Crystal & Space group & Case & experiment & Theory & Calculated maximum gap around the Fermi energy [eV] & Calculated HOMO-LUMO energy gap ΔE$_{HL}$ [eV] \\
\hline
monoclinic sodium hydroxide & - & neutral fluorine interstitial (F$_{i}$), 24-site supercell & - & PBE0 & 4.897 & 0.000 \\
In$_2$Ga$_4$P$_5$As & P1, No. 1 & tin replacing indium (Sn$_{In}$) (next to 1 As and 3 P), 1-in-4 replacement & - & GGA-PBE & 0.712 & 0.000 \\
Ge$_3$SiO$_8$ & P2/m, No. 10 & - & - & r2SCAN+rVV10 & 3.059 & 3.059 \\
LaY$_3$O$_6$ & P3m1, No. 156 & neutral lanthanum on the yttrium site (La$_{Y}$) (site 3 of 3), 30-site supercell & - & B3LYP+D3(BJ) & 6.012 & 6.012 \\
SrMg2As2 & P-3m1 & In substituting for Mg, under -3% of biaxial strain in the (0001) plane (on the ordered crystal's own axes), 8.33% In & - & HSE & 1.617 & 0.000 \\
GeSSe & P3m1, No. 156 & tantalum replacing germanium (Ta$_{Ge}$), 1-in-9 replacement & - & r2SCAN+D3(BJ) & 0.332 & 0.000 \\
GeSi$_2$ & P$\bar{1}$, No. 2 & - & - & HSE06@PBE & 1.080 & 1.080 \\
KBa$_4$Sb$_3$O & I4/mcm, No. 140 & - & - & HSEsol & 1.652 & 1.652 \\
TiSi$_5$C$_6$ & P3m1, No. 156 & - & - & HSE & 1.623 & 1.623 \\
HZO & C2/m, No. 12 & - & - & HSE06@PBE & 5.998 & 5.998 \\
Mo$_2$S$_3$Se & P3m1, No. 156 & neutral selenium vacancy (V$_{Se}$), 24-site supercell & Mo2S3Se (alloy, P63/mmc): optical gap = 1.79 eV (1 layer, photoluminescence) & PBE+D3(BJ) & 0.232 & 0.232 \\
Mg2ZnS3 & Immm & - & - & r2SCAN0 & 3.475 & 3.475 \\